Calculated properties

GGA-PBEsol run on (110) CdO3Zn2 surface in I4/mmm, 4.5 Å thick film finished: electron affinity χ = 4.66 eV
r2SCAN meta-GGA run on tetragonal potassium niobate, Ni-on-Nb substitution, 25% Ni-doped finished: total spin moment m_s of the cell = 1 μB, maximum local spin moment = 0.109 μB
GGA-PBEsol run on CdNa2Se4Si in I-42m finished: volume = 23.2 A^3/atom
GGA-PBEsol run on AlCeH2Ir in P6_3/mmc, neutral H vacancy, 30-atom host supercell finished: near-Fermi-level density of states (DOS, window half-width ≈ 0.4 eV) = 1.587 states/eV per atom, spin polarisation near the Fermi level = 27.52 %, maximum local spin moment = 0.336 μB
rev-vdW-DF2 run on AlIrLa in Pnma, neutral Al vacancy, 24-atom host supercell finished: near-Fermi-level density of states (DOS, window half-width ≈ 0.4 eV) = 0.623 states/eV per atom
GGA-PBEsol run on (10-10) ordered Ba0.5Sr0.5Te surface in R-3m, 8.3 Å thick film finished: specific surface energy = 0.73 J m-2
GGA-PBEsol run on Y4ScGa3C4O4 in Pm finished: formation energy = -1.52 eV atom⁻¹
GGA-PBEsol run on Cu8Pt3 in C2/m, neutral antisite Cu on the Pt sublattice (next to 11 Cu and 1 Pt), 33-atom supercell, Pt-rich conditions finished: formation energy E_f = 0.47 eV
r2SCAN meta-GGA run on (001) O6Pb2RuSr surface in P2_1/c, 12.4 Å thick film finished: net magnetization = 0.20 μ_B/atom
PET-OMAD-S (machine-learned potential) run on Ca2Cd2P3 in C2/m finished: G_Hill = 34.84 GPa, E_Hill = 87.01 GPa, frequency of the highest optical mode at Γ in the computed cell = 408.0 cm⁻¹, Poisson's ratio ν_H in the Hill approximation = 0.249, longitudinal wave speed c_L in a polycrystal = 4.872 km s⁻¹, transverse elastic wave velocity in the polycrystal = 2.818 km s⁻¹
HSE06 hybrid DFT run on MoO6Sc2 in P4_2/mnm finished: formation energy = -2.90 eV atom⁻¹
DD-r²SCANH run on Ca2O6SrTe in R-3, F-on-O substitution, 1 in every 18 substituted finished: calculated ε(lowest unoccupied) − ε(highest occupied) = 3.237 eV, total spin moment m_s of the cell = 1 μB, maximum local spin moment = 0.156 μB
r2SCAN meta-GGA run on KHoS2 in R-3m (remark: not the ground state) finished: volume = 25.6 A^3/atom; vs measured: volume = 25.39 Å³/atom (303 K, diffraction)
SOGGA run on As2CuYb in P4/nmm, Si-on-As substitution (8-fold site), 1 in every 16 substituted finished: near-Fermi-level density of states (DOS, window half-width ≈ 0.4 eV) = 0.236 states/eV per atom
rev-vdW-DF2 run on (001) AgSr2 surface in C2/m, 15.0 Å thick film finished: near-Fermi-level density of states (DOS, window half-width ≈ 0.2 eV) = 0.751 states/eV per atom
PET-MAD-S 1.6 (machine-learned potential) run on Ag3Hg2LiSe8Si2 in P1 finished: bulk modulus K = 44 GPa
HSE06 hybrid DFT run on CdAl4Sb4S in R3m, (11-20) surface, 8.7 Å film finished: ionization potential (IP) = 5.45 eV
HSE06 hybrid DFT run on orthorhombic zinc silicon nitride finished: calculated largest energy gap near the Fermi level = 4.893 eV, calculated ε(lowest unoccupied) − ε(highest occupied) = 4.893 eV
PET-OMat-S (machine-learned potential) run on ordered In0.4Ga0.6Sb in F222, S-on-Sb substitution (next to 4 Ga and 2 Sb), 1 in every 15 substituted finished: substitutional energy = -0.26 eV
GGA-PBEsol run on SrRu4Sb12 in Im-3, Ge substituting for Sb, 1 in 24 finished: near-Fermi-level density of states (DOS, window half-width ≈ 0.4 eV) = 0.553 states/eV per atom
SevenNet-l3i5 (machine-learned potential) run on ordered CaPtSi0.25Ge0.75 in R3 finished: frequency of the highest optical mode at Γ in the computed cell = 403.2 cm⁻¹, energy of mixing ΔE_mix (reference states: CaPtSi and CaPtGe, both in space group P213) = -3.292 meV per atom
PET-OMAD-S (machine-learned potential) run on S2SnTe2Zr in P3m1, Ga-on-Sn substitution (next to 6 S), 1 in every 8 substituted (remark: doubtful: it includes the strain energy of another functional's geometry) finished: substitutional energy = 0.11 eV
rev-vdW-DF2 run on black phosphorus, substitutional N dopant, 1 in every 24 substituted finished: substitutional energy = 0.71 eV
HSE06 hybrid DFT run on C2N5V2W5 in P3m1 finished: formation energy = -0.45 eV atom⁻¹
GGA-PBEsol run on ordered W0.5Mo0.5CuAl4 in P312, In-on-Al substitution (next to 6 Al, 3 Cu and 3 W), 1 in every 24 substituted finished: near-Fermi-level density of states (DOS, window half-width ≈ 0.4 eV) = 0.571 states/eV per atom
PET-MAD-S 1.6 (machine-learned potential) run on Mg2Y3In in P-3m1 finished: lowest zone-center optical phonon frequency (negative if imaginary) = 75.69 cm⁻¹
HSE06 hybrid DFT run on (100) AgAu2Pd3Sn6 surface in C2/m, 6.6 Å thick film finished: calculated bandgap energy = 0.00 eV
HSE06 hybrid DFT run on (100) BaMnP2Rh surface in I-4m2, 7.8 Å thick film (remark: doubtful) finished: work function Φ = 3.53 eV
TASK run on I2NbSeTe in C2/m, 2D sheet, 2L finished: ionization potential (IP) = 4.92 eV
GGA-PBEsol run on Au4Pd2Ti in C2/m, Mo-on-Ti substitution, 1 in every 4 substituted finished: substitutional energy = 2.30 eV
r2SCAN meta-GGA run on Pd3Pt9Al4 in Amm2 (remark: doubtful: it includes the strain energy of another functional's geometry) finished: formation energy = -0.72 eV atom⁻¹
SevenNet-l3i5 (machine-learned potential) run on AsIn6P2Sb3 in Pm, Bi-on-Sb substitution (site 3 of 3), 1 in every 6 substituted finished: substitutional energy = 0.47 eV